1. hexagonal Pd$_2$Ge (#189), (10$\bar{1}$0) in-plane biaxial strain of +1.5%: PET-OMat-S (machine-learned potential) E$_{strain}$ 2.540 meV per atom, average in-plane normal stress (+ tensile, − compressive) 1.680 GPa
2. ordered Ta$_{0.4}$Nb$_{0.6}$N (#71): r2SCAN ΔE$_f$ -1.13 eV per atom
3. TaCoAl (Cmmm), at 3 GPa: PBEsol cell volume per atom 13.7 A^3/atom
4. InGaAl2Se6 (No. 8), +2.4% biaxial strain in the (001) plane, other dimensions held: PET-MAD-S 1.6+D3(BJ) (machine-learned potential) E$_{strain}$ 8.932 meV per atom, average in-plane normal stress (+ tensile, − compressive) 2.100 GPa
5. VNbO$_2$Se$_2$ (#65): r2SCAN (remark: doubtful: it includes the strain energy of another functional's geometry) ΔE$_f$ -1.66 eV per atom
6. In2AlPAs2 (P3m1): HSE06 calculated band gap E$_g$ 1.17 eV
7. Y2Zn17 (R-3m), +2.4% uniaxial strain along [0001]: LDA DOS within ~0.4 eV of E$_F$ 0.235 states/eV per atom
8. ordered InP$_{0.8}$As$_{0.2}$ (#82), at a pressure of 2 GPa: PBE+D3 cell volume per atom 26.0 A^3/atom
9. BaSrMn$_2$O$_6$ (#187), treated as non-magnetic: SCAN (remark: doubtful: it includes the strain energy of another functional's geometry) ΔE vs. FM start 1579 meV per Mn atom
10. CuBiSbCl (#156): revPBE+D3 (remark: doubtful: it includes the strain energy of another functional's geometry) ΔE$_f$ -0.10 eV per atom
11. rutile TiO2 (P42/mnm), -2.4% uniaxial strain along [001]: GFN1-xTB (tight binding) cell volume per atom 9.2 A^3/atom [expt.: unstrained TiO2 (P42/mnm): volume 10.40 Å³/atom (diffraction)]
12. Mn4Al11 (P-1), +3.6% biaxial strain in the (100) plane: r2SCAN maximum atom-resolved spin moment 2.844 μB